{"compound": "hexagonal Mg4Te3Se", "space_group": "P63mc, No. 186", "method": "PET-OMat-S (machine-learned potential)", "V/N [Å3/atom]": 32.5}
{"compound": "Ge3Si", "space_group": "P-4m2", "method": "optPBE-vdW", "V/N [Å3/atom]": 23.1}
{"compound": "orthorhombic Nb-V-Zn compound Nb3V2Zn", "space_group": "Cmmm, No. 65", "method": "PBEsol", "V/N [Å3/atom]": 15.4}
{"compound": "trigonal Rb4Se3S", "space_group": "P3m1, No. 156", "method": "PBEsol", "V/N [Å3/atom]": 36.0}
{"compound": "zinc-blende BeSe", "space_group": "F-43m", "method": "PBEsol", "V/N [Å3/atom]": 16.9}
{"compound": "tetragonal Mg-Y-Zn-Pb compound MgYZn2Pb", "space_group": "I-4m2, No. 119", "method": "HSE06", "V/N [Å3/atom]": 21.9}
{"compound": "orthorhombic Ta-V-Au compound TaVAu10", "space_group": "Imm2, No. 44", "method": "HSE06", "remark": "not the ground state; doubtful", "V/N [Å3/atom]": 17.4}
{"compound": "rhombohedral Ga5PAsSb3", "space_group": "R3m, No. 160", "method": "LDA", "V/N [Å3/atom]": 25.0}
{"compound": "rhombohedral AlGaAsSb", "space_group": "R3m, No. 160", "system": "(0001) in-plane biaxial strain of -3%", "method": "LAK", "V/N [Å3/atom]": 26.1}
{"compound": "tetragonal LaLi5F8 (lanthanum lithium fluoride)", "space_group": "I-4m2, No. 119", "method": "PBEsol", "V/N [Å3/atom]": 10.9}
{"compound": "trigonal Cd2Mg2SSe3", "space_group": "P3m1, No. 156", "system": "(11-20) in-plane biaxial strain of +2%", "method": "r2SCAN", "V/N [Å3/atom]": 27.2}
{"compound": "cubic ZrRu2Si (zirconium ruthenium silicide)", "space_group": "Fm-3m, No. 225", "system": "-2% strain applied along the [001] axis", "method": "vdW-DF-cx", "V/N [Å3/atom]": 14.5}
{"compound": "L12 zirconium trialuminide", "space_group": "Pm-3m, No. 221", "system": "external pressure of 6 GPa", "method": "PBEsol", "V/N [Å3/atom]": 16.0, "lab value": "ZrAl3 (I4/mmm) at ambient pressure: volume 17.28 Å³/atom (diffraction)"}
{"compound": "Hf2Ge", "space_group": "I4/mcm", "system": "+0.5% uniaxial strain along [110]", "method": "HSE06", "V/N [Å3/atom]": 19.4}
{"compound": "CuAg2SnTe4", "space_group": "I-42m", "method": "PBEsol", "V/N [Å3/atom]": 29.9}
{"compound": "La5TiIn2N2", "space_group": "I4/mmm", "method": "r²SCAN+SOC", "V/N [Å3/atom]": 24.9}
{"compound": "trigonal InAlN2 (indium aluminum nitride)", "space_group": "P3m1, No. 156", "method": "PET-MAD-S 1.6 (machine-learned potential)", "V/N [Å3/atom]": 12.9}
{"compound": "tetragonal Ni-Au-In compound NiAuIn4", "space_group": "P4/mmm, No. 123", "method": "PBEsol", "V/N [Å3/atom]": 21.1}
{"compound": "orthorhombic Ta-W-Ru compound TaW4Ru", "space_group": "Cmm2, No. 35", "method": "vdW-DF2", "V/N [Å3/atom]": 17.1}
{"compound": "In4GeSb2Te", "space_group": "I-42m", "method": "PET-MAD-S 1.6 (machine-learned potential)", "V/N [Å3/atom]": 33.7}
{"compound": "Ni5PtRh2", "space_group": "I4/mmm", "method": "MACE-MPA-0 (machine-learned potential)", "V/N [Å3/atom]": 12.6}
{"compound": "tetragonal CrFe2ScN (chromium iron scandium nitride)", "space_group": "P4/mmm, No. 123", "method": "HSE06", "remark": "doubtful", "V/N [Å3/atom]": 13.5}
{"compound": "tetragonal Ge2SSe", "space_group": "I41/amd, No. 141", "method": "WC", "V/N [Å3/atom]": 20.3}
{"compound": "AuAgIn3Sn", "space_group": "Pmm2", "system": "at 1.5 GPa", "method": "HISS", "V/N [Å3/atom]": 23.6}
{"compound": "trigonal KNaZn2Sb2 (potassium sodium zinc antimonide)", "space_group": "P-3m1, No. 164", "method": "r2SCAN", "V/N [Å3/atom]": 28.4}
{"compound": "trigonal KInRuH6 (potassium indium ruthenium hydride)", "space_group": "P312, No. 149", "method": "LDA", "V/N [Å3/atom]": 12.3}
{"compound": "trigonal beryllium sulphide", "space_group": "P-3m1, No. 164", "method": "r²SCAN+rVV10", "V/N [Å3/atom]": 15.8}
{"compound": "SrCdSn2O6", "space_group": "R3", "method": "MACE-MPA-0 (machine-learned potential)", "V/N [Å3/atom]": 13.3}
{"compound": "rhombohedral KMg4P3 (potassium magnesium phosphide)", "space_group": "R-3m, No. 166", "method": "PBEsol", "V/N [Å3/atom]": 22.9}
{"compound": "orthorhombic Co-Cu-Ag compound CoCuAg8", "space_group": "Cmmm, No. 65", "method": "r2SCAN", "remark": "not the ground state", "V/N [Å3/atom]": 16.2}
{"compound": "rhombohedral SnMg4Se2Te3", "space_group": "R3m, No. 160", "system": "(0001) in-plane biaxial strain of +1%", "method": "HISS+SOC", "V/N [Å3/atom]": 25.3}
{"compound": "monoclinic Nb-Ga compound NbGa", "space_group": "P21/m, No. 11", "method": "LDA", "V/N [Å3/atom]": 15.8}